{"compound": "Mg3CdO4", "space_group": "#221", "method": "GGA-PBEsol", "static εr": 18.1}
{"compound": "In4Se3S", "space_group": "#156", "method": "PBEsol+D3(BJ)", "calculated lowest direct bandgap [eV]": 0.344}
{"compound": "MgS", "space_group": "#186", "method": "CHGNet 0.3.0 (machine-learned potential)", "cell volume per atom [Å^3/atom]": 23.1, "measured": "MgS (Fm-3m): volume = 17.61 Å³/atom (diffraction)"}
{"compound": "Be10ZnCdO12", "space_group": "#1", "method": "GGA-PBE", "calculated lowest direct bandgap [eV]": 3.242}
{"compound": "KNaO", "space_group": "F-43m", "system": "at 20 GPa", "method": "HSE06@PBE", "calculated lowest direct bandgap [eV]": 5.013}
{"compound": "La3SiI5", "space_group": "#2", "method": "HSE06@PBE", "calculated electronic band gap [eV]": 0.78}
{"compound": "BeBrCl", "space_group": "#46", "method": "PBE+D3(BJ)", "static εr": 3.8}
{"compound": "PdSeS", "space_group": "#14", "system": "ε_[001] = -1%, uniaxial", "method": "r2SCAN+rVV10", "minimum optical phonon frequency ω_min at the Γ point (imaginary modes negative) [cm⁻¹]": 26.62}
{"compound": "Co5PdGe2Si", "space_group": "#38", "method": "r²SCAN", "magnetic moment [μ_B/atom]": 0.60}
{"compound": "LaZrC4", "space_group": "C2/m", "method": "SevenNet-0 (machine-learned potential)", "remark": "doubtful: it relaxed to a cell whose proportions differ from the given one's by over 8%", "G_Hill [GPa]": 40.36, "Hill Young's modulus EH [GPa]": 109.3, "VRH Poisson's ratio": 0.354, "speed of sound (longitudinal, polycrystalline) [km/s]": 5.681, "polycrystalline transverse sound velocity [km/s]": 2.698, "Debye temperature ΘD from the average sound velocity [K]": 376.0}
{"compound": "SnMoSSe3", "space_group": "#156", "method": "GGA-PBE", "electronic DOS in a window of about ±0.2 eV centered on the Fermi energy [states/eV per atom]": 0.389}
{"compound": "NbMoS3Se", "space_group": "#156", "system": "ε_[1-100] = -0.5%, uniaxial", "method": "PBE+D3(BJ)", "cell volume per atom [Å^3/atom]": 18.4}
{"compound": "Re3C", "space_group": "#63", "system": "at p = 6 GPa", "method": "r2SCAN+rVV10", "electronic DOS in a window of about ±0.2 eV centered on the Fermi energy [states/eV per atom]": 0.257}
{"compound": "MgLiP", "space_group": "#189", "method": "GGA-PBE", "formation energy per atom [eV per atom]": -0.71}
{"compound": "Nb2TaN3", "space_group": "#12", "method": "GGA-PBEsol", "formation energy per atom [eV per atom]": -1.16}
{"compound": "ZrNbSe2Te2", "space_group": "#10", "method": "SevenNet-l3i5 (machine-learned potential)", "formation energy per atom [eV per atom]": -0.82}
{"compound": "3R-MoSSe", "system": "ε_[11-20] = +1%, uniaxial", "method": "vdW-DF2", "strain energy per atom [meV atom⁻¹]": 1.080, "longitudinal stress in uniaxial tension (+) or compression (−) [GPa]": 1.317}
{"compound": "KBiHf2O6", "space_group": "#38", "system": "at p = 5 GPa", "method": "GGA-PBEsol", "cell volume per atom [Å^3/atom]": 13.5}
{"compound": "Ta3VO10", "space_group": "#25", "method": "GGA-PBE", "density [g/cm^3]": 7.196, "average nearest-neighbour interatomic distance [Å]": 1.892, "a [Å]": 3.789, "length of lattice vector b [Å]": 7.411, "unit cell dimension c [Å]": 6.194, "⟨dNN⟩ (V site, 5-fold coordination) [Å]": 1.884}
{"compound": "high tridymite (SiO2)", "system": "-1.6% (10-10) biaxial strain", "method": "GLLB-SC", "calculated electronic band gap [eV]": 10.19, "measured": "unstrained SiO2 (phase not stated): band gap = 9.0 eV (300 K)"}
{"compound": "Y2ScAlO6", "space_group": "#187", "method": "GGA-PBEsol", "static εr": 18.6}
{"compound": "Na4MnAuO5", "space_group": "Cmcm", "method": "r²SCAN", "magnetic moment [μ_B/atom]": 0.36}
{"compound": "PbMgSeTe", "space_group": "#156", "method": "PBE0@PBE", "calculated lowest direct bandgap [eV]": 3.072}
{"compound": "InAlNSb", "space_group": "R3m", "method": "GGA-PBEsol", "density [g/cm^3]": 5.391, "average nearest-neighbour interatomic distance [Å]": 2.155, "a [Å]": 3.880, "unit cell dimension c [Å]": 19.67, "⟨dNN⟩ (N site, 4-fold coordination) [Å]": 2.198}
{"compound": "WO3", "space_group": "#221", "method": "DFT-LDA", "calculated electronic band gap [eV]": 0.58, "measured": "WO3 (monoclinic, P21/c): band gap = 2.61 eV (powder, UV-vis diffuse reflectance)"}
{"compound": "Cs2Pb2Br3I3", "space_group": "#25", "method": "GGA-PBE", "cell volume per atom [Å^3/atom]": 48.0}
{"compound": "Cu2InAlO4", "space_group": "P-6m2", "method": "GGA-PBEsol", "calculated electronic band gap [eV]": 0.50}
{"compound": "Er2Cr2Al", "space_group": "#15", "method": "GGA-PBE", "formation energy per atom [eV per atom]": 0.13}
{"compound": "InAl3As3Sb", "space_group": "Ima2", "method": "GGA-PBEsol", "calculated electronic band gap [eV]": 0.57}
{"compound": "CdPbO2", "system": "two-dimensional structure, -2% in-plane biaxial strain", "method": "rev-vdW-DF2", "directional harmonic mean hole mass ⟨1/mh*⟩⁻¹ [m_e]": 0.669, "strain energy per atom [meV atom⁻¹]": 7.435, "average in-plane stress (tensile positive) [N/m]": -1.202}
{"compound": "Zr2GeSiO8", "space_group": "#82", "system": "-1% (001) biaxial strain", "method": "GGA-PBE", "cell volume per atom [Å^3/atom]": 10.3}
{"compound": "ZrO2", "space_group": "#137", "method": "DFT-LDA", "electron band mass [m_e]": 0.74}